| Compound | Symmetry | Case | Theory | Remark | Result | experimental value |
|---|---|---|---|---|---|---|
| CdI2-type nickel dioxide | - | -0.75% biaxial strain in the (0001) plane | r²SCAN+rVV10 | - | energy relative to the unstrained cell 1.627 meV/atom; mean in-plane stress, positive in tension -3.635 GPa | - |
| C2Si | P3m1 | -1.2% biaxial strain in the (0001) plane | non-SCC DFTB (tight binding) | - | lowest optical phonon at the zone centre (negative if imaginary) 253.4 cm⁻¹ | - |
| Na6SnWO8 | P2 | +1.2% biaxial strain in the (001) plane | PBEsol | - | volume 12.5 Å³/atom | - |
| Ta5WN3 | Cm | -1% biaxial strain in the (100) plane | PBE | - | volume 13.1 Å³/atom | - |
| Li2ZrN2 | P-3m1 | - | PBE | - | lowest optical phonon at the zone centre (negative if imaginary) 191.0 cm⁻¹; mean electronic relative permittivity 7.639; long-wavelength refractive index (mean over directions) 2.764; birefringence (extraordinary less ordinary index) -0.618 | - |
| AuCu3-type ScIn3 | - | - | PBEsol | - | density of states within about 0.2 eV of the Fermi level 0.491 states/eV per atom; shear modulus (Hill average) 26.85 GPa; Young's modulus (Hill average) 70.86 GPa; elastic constant C11 102.4 GPa; elastic constant C12 46.88 GPa; elastic constant C44 26.28 GPa | - |
| GaAlN2 | P3m1 | - | PBEsol | - | static dielectric constant 9.4 | - |
| SrAl2ZrO6 | P4/mmm | - | PBE | - | electron effective mass 0.61 m_e | - |
| In2SeS | R3m | - | PBE+D3(BJ) | - | density 5.101 g/cm³; mean distance to the nearest neighbour 2.598 Å; lattice constant a 3.959 Å; lattice constant c 49.02 Å; mean distance from the In site to its 4 nearest neighbours 2.647 Å | - |
| RbNaLi2O2 | Pmn2_1 | - | PBEsol | - | calculated band gap 1.64 eV | - |
| vanadium dioxide | - | 2D sheet | LDA | - | work function 6.65 eV | - |
| Co2Ni2As3P | Pmm2 | at 20 GPa | r²SCAN | - | density of states within about 0.2 eV of the Fermi level 0.510 states/eV per atom | - |
| NaBiF2Br2 | P4mm | +2% biaxial strain in the (001) plane | SevenNet-l3i5 (machine-learned potential) | - | energy relative to the unstrained cell 2.518 meV/atom; mean in-plane stress, positive in tension 1.007 GPa | - |
| bismuth antimonate | Cmmm | +0.8% biaxial strain in the (001) plane | PBEsol | - | calculated smallest direct gap 1.835 eV | - |
| alpha-SnCN2H5I3 | Amm2 | - | SevenNet-l3i5 (machine-learned potential) | - | volume 21.9 Å³/atom | volume = 21.13 Å³/atom (340 K, diffraction) |
| SnPtSe4 | C2/m | - | PBE+D3(BJ) | - | lattice constant a 12.74 Å; lattice constant b 3.810 Å; lattice constant c 6.578 Å; density 7.604 g/cm³; mean distance to the nearest neighbour 2.563 Å; β of the conventional cell 120.6 ° | - |
| Mn2BiBr | P3m1 | on the lattice of Mn2BiCl | PBE | - | mean distance to the nearest neighbour 2.835 Å; mean distance from the Br site to its 6 nearest neighbours 2.963 Å | - |
| MnRhNiGe | F-43m | - | revPBE | - | density of states within about 0.2 eV of the Fermi level 0.780 states/eV per atom; mean Fermi velocity 3.619 10⁵ m/s; spin polarisation near the Fermi level -34.66 %; largest spin moment on one atom 3.640 μB | - |
| Ru2GeSi | P21 | +3% uniaxial strain along [100] | MACE-MPA-0 (machine-learned potential) | - | energy relative to the unstrained cell 5.798 meV/atom; uniaxial stress, positive in tension 4.241 GPa | - |
| VReS4 | - | 2D sheet | LDA | - | hole mass (harmonic mean over directions) 0.844 m_e | - |
| GeSnO3 | Pm-3m | - | PBEsol | without LO-TO splitting | highest zone-center phonon 758 cm-1 | - |
| HfSi2O6 | C222 | - | PBEsol | doubtful | hole mass (harmonic mean over directions) 1.957 m_e | - |
| arsenic tritelluride | - | 2D sheet, +4.8% biaxial strain in its plane | r²SCAN | - | ionization potential 5.17 eV | - |
| Mo2S3Se | P3m1 | -3% uniaxial strain along [0001], other dimensions held | PET-MAD-S 1.6+D3(BJ) (machine-learned potential) | - | energy relative to the unstrained cell 3.216 meV/atom; uniaxial stress, positive in tension -1.956 GPa | - |